DFT results

Crystal	Space group	Case	observed	Functional	Remark	Result
ordered Ta0.5Nb0.5Si2	P4/mmm	-	-	GGA-PBEsol	-	wavenumber of the lowest-lying optical phonon at the Brillouin zone centre (negative if imaginary) 156.9 cm^-1; basal-plane ρe-ph at 300 K 9.956 μΩ·cm; phonon-induced electrical resistivity in the c direction at 300 K 12.68 μΩ·cm; electron-phonon coupling constant λ 0.283; electron mean free path λ (300 K) 12.38 nm
rhombohedral Al4C3	R-3m	-	-	HSE06 hybrid DFT	-	theoretical direct gap Eg,dir 2.911 eV
B2PSb	R3m	+3% biaxial strain in the (0001) plane	-	MACE-MPA-0+D3(BJ) (machine-learned potential)	-	volume 15.3 Å³ per atom
body-centered cubic K	-	+2% uniaxial deformation along [110], cell otherwise fixed	-	GGA-PBEsol	-	average nearest-neighbor distance ⟨dNN⟩ 4.518 Å; shortest K–X distance (X in the first shell) 4.518 Å; maximum distance from K to its first-shell neighbors 4.579 Å
Al2TaTi	P4/mmm	-	-	MACE-MPA-0 (machine-learned potential)	-	elastic constant C44 109.0 GPa; ν (Hill average) 0.312; polycrystalline longitudinal sound velocity 5.793 km/s; aggregate shear-wave velocity VS 3.026 km/s; ΘD (elastic) 396.4 K
ordered AlAs0.5Sb0.5	P-4m2	+2% biaxial strain in (001), no Poisson relaxation	-	GW (G0W0 from PBE)	-	theoretical E_gap 1.34 eV
Ga2Y	P6/mmm	-	-	r2SCAN+SOC	-	(ρλ)_ab 14.00 10⁻¹⁶ Ω m²; ρλ along the c-axis 18.18 10⁻¹⁶ Ω m²
GaP	-	external pressure of 1.5 GPa	GaP (F-43m) at ambient pressure: hole mass = 0.5 m_e (mean value)	GGA-PBE	-	reciprocal of the direction-averaged inverse hole effective mass 0.219 m_e
cubic Na3Sb	-	-	-	PET-OMAD-S (machine-learned potential)	-	Voigt–Reuss–Hill shear modulus 10.86 GPa; modulus of elasticity (Hill average) 27.89 GPa; elastic constant C11 25.06 GPa; elastic constant C12 19.78 GPa; elastic constant C44 24.94 GPa; ν (Hill average) 0.284
wurtzite AlN	P63mc	at 1.5 GPa	AlN (P63mc) at ambient pressure: volume = 10.43 Å³/atom (diffraction)	MEAM (force field)	-	volume 10.4 Å³ per atom
δ-HfN	-	-	HfN (Fm-3m): plasma energy = 8.01 eV (film, 295 K, Drude-Lorentz fit to published optical spectra)	GGA-PBE	-	density of states within about 0.2 eV of the Fermi energy 0.310 states/eV per atom; mean magnitude of the group velocity on the Fermi surface 10.70 10⁵ m/s; direction-averaged Drude plasma frequency 9.121 eV; direction-averaged ρλ 6.631 10⁻¹⁶ Ω m²
In2Ni	I4/mcm	-	-	MACE-MPA-0 (machine-learned potential)	-	formation enthalpy -0.14 eV/atom
LaMg2Ge2	P-3m1	-	-	MACE-MPA-0 (machine-learned potential)	-	bulk modulus B 45 GPa
rock-salt TiC	Fm-3m	+1.12% shear deformation between [110] and [001]	-	GGA-PBEsol	without LO-TO splitting	ω_max(Γ) 547 cm^-1
rock-salt PbTe	-	+1.5% (001) biaxial strain	-	GGA-PBEsol	-	strain energy per atom 5.698 meV/atom; average in-plane stress (tensile positive) 1.758 GPa
ordered Nb0.5Ta0.5W	P4/mmm	-	-	GGA-PBEsol	-	formation enthalpy -0.07 eV/atom